First-principles data

formula  symmetry  functional  volume [Å3/atom]  experiment
GeCl3F  P21/c  r²SCAN+D4  27  -
Re3Fe  P6_3/mmc  DFT-r2SCAN  14  -
Cd3As2  I-42d  r²SCAN+rVV10  26  Cd3As2 (I41/acd): volume = 25.36 Å³/atom (100 K, diffraction)
ZrI4  P2/m  DFT-PBE  47  -
SnVCl8  P2/m  r²SCAN+U+rVV10  25  -
Ba2WO5  Pnma  DFT-r2SCAN  15  -
CsFeI4  I4_1/a  r²SCAN+U+rVV10  47  CsFeI4 (P21/c): volume = 43.56 Å³/atom (diffraction)
ZnC2O4  C2/m  DFT-r2SCAN  10  -
Ba2Mn3Sb2O2  I4/mmm  r²SCAN+rVV10  21  -
N2S3Cl2  P2_1  r²SCAN+D4  23  -
Cs2AgSnAs2Cl  I-4m2  DFT-r2SCAN  31  -
CoNiSn  P6_3/mmc  r²SCAN+rVV10  14  volume = 12.76 Å³/atom (diffraction)